Computed values

Gd3ZnO [Pm-3m] | DFT-r2SCAN | magnetic moment per atom: 0.0 μB per atom
ordered W0.5Mo0.5O2 [P-1] | r²SCANh | volume: 11 Å³ per atom
ε-Fe5Al8 | DFT-r2SCAN | volume: 13 Å³ per atom
Fe4Al3Si [P4/mmm] | DFT-r2SCAN | average vacancy-set energy: 1.12 eV
LaZn3As3 [Pnma] | DFT-HSE06 | theoretical smallest direct band-gap energy Eg,dir: 0.58 eV
MnCdSb [P4/nmm] | DFT-r2SCAN | volumetric mass density: 7.24 g/cm³ | energy relative to the most stable decomposition products: 39 meV atom⁻¹ | energy of cohesion: 2.40 eV/atom | Fermi-level density of states: 0.40 per eV per atom
La4SiO2(105) [I4/mmm] | DFT-r2SCAN | E_surf: 0.7 J/m²
Cd4TeSe2S [I-42m] | HSE06+D3 | theoretical electronic band gap: 1.6 eV
rock-salt zinc oxide [Fm-3m] | DFT-r2SCAN | magnetic moment per atom: 0.0 μB per atom; vs experimental value: ZnO (P63mc): saturation moment per atom = 0.0045 μB (298 K, defect-induced, 480 nm sputtered oxygen-tuned film; thicker films diamagnetic, SQUID magnetometry)
K2CuSb [Cmcm] | r²SCAN+rVV10 | bulk modulus K: 21 GPa
Gd16Bi15AlO48 [R3] | DFT-r2SCAN (remark: the magnetic order is undecided) | maximum on-site magnetic moment: 6.88 μB | saturation magnetisation μ_0M_s: 0.00 T | lowest energy among non-FM spin configurations, referenced to FM: -3 meV per magnetic atom
Cd2SiS4 [I-42m] | DFT-HSE06 | theoretical electronic band gap: 3.3 eV
Ba3Rh7B2 [R-3m] | DFT-r2SCAN | heat of formation: -0.3 eV/atom
Cr3C [Pnma] | DFT-PBEsol | bulk modulus K: 317 GPa
α-Bi2O2(SeO3) [Aem2] | derived from HSE06, and from the study of self-trapping (r²SCAN+rVV10, with the carrier's self-interaction removed), with any spin-orbit correction | theoretical energy gap, corrected for any spin-orbit coupling, minus the depth of the self-trapped electron state below the CBM: 1.10 eV
Rh3Ge7(111) [Im-3m], slab: large | RPBE | RPBE ΔE_ads(*H): 0.07 eV | CO adsorption energy (RPBE): -1.05 eV | H adsorption energy minus CO adsorption energy (RPBE): 1.12 eV
K3La(PO4)2 [P21/m] | G0W0 from r²SCAN | one-shot GW band gap: 8.53 eV
Zr3Pt3Sb4 [I-43d] | HSEsol | magnetic moment per atom: 0.0 μB per atom
HgCd2S3 [Cc] | derived from a search for surface states (r²SCAN+rVV10) (remark: may differ on a face or cut of like energy) | fraction of the bulk semilocal band gap retained at the surface: 92 %
Ba2MgGe2O7 [P-421m] | a hybrid's calculation of manganese's light (HSE06 ΔSCF on r²SCAN+U's structure, scaled to measurement) | Mn²⁺ emission energy: 2.306 eV
ordered ZnSe0.875S0.125 [F-43m], point defect Au_Zn | the study of a defect (r²SCAN, against HSE06's band edges, with one trapped carrier's self-interaction removed) | ΔHf of the defect at EF = E_VBM + Eg/2 in its most favorable growth limit: 0.86 eV | mid-gap defect formation energy minimised over sites and allowed chemical potentials: 0.86 eV
HoNiGe3 [Cmmm], (101) surface, no spin | DFT-r2SCAN | E_surf: 1.2 J/m²
Sc4As3Te [Cmmm] | DFT-r2SCAN | volume: 22 Å³ per atom
MnFe4Al [P-1] | DFT-r2SCAN | volumetric mass density: 6.79 g/cm³ | energy relative to the most stable decomposition products: 55 meV atom⁻¹ | energy of cohesion: 4.33 eV/atom | Fermi-level density of states: 0.54 per eV per atom
SnGe7O16 [Pmmm], neutral O vacancy | DFT-HSE06 | vacancy-induced change in total magnetic moment: 0.00 μB
Gd3AlO [Pm-3m] | DFT-r2SCAN | theoretical electronic band gap: 0.0 eV
Sc6CoNi2 [I4/mcm] | DFT-r2SCAN | volume: 19 Å³ per atom
Sr7ZnAl12O24Se2(11-23) [R3m] | DFT-r2SCAN (remark: perhaps lowered by a distortion) | E_surf: 1.4 J/m²
Mg2Pt5Si3 [Cmc21] | r²SCAN+rVV10 | volumetric mass density: 12.19 g/cm³ | energy relative to the most stable decomposition products: 55 meV atom⁻¹ | energy of cohesion: 5.62 eV/atom | Fermi-level density of states: 0.25 per eV per atom
RbLuZnSe3 [Cmcm] | DFT-HSE06 | theoretical electronic band gap: 3.1 eV
ScNi4Zn [F-43m], (111) surface | PET-MAD, on structures that it relaxed and DFT didn't (remark: on the Zn side of (111), with the saddle 0.71 eV below the gas) | activation energy for dissociative chemisorption of H2(g) (ML potential energies and geometries): 0.00 eV
CaPd4As2(211) [P42/mnm] | DFT-r2SCAN | WF: 4.4 eV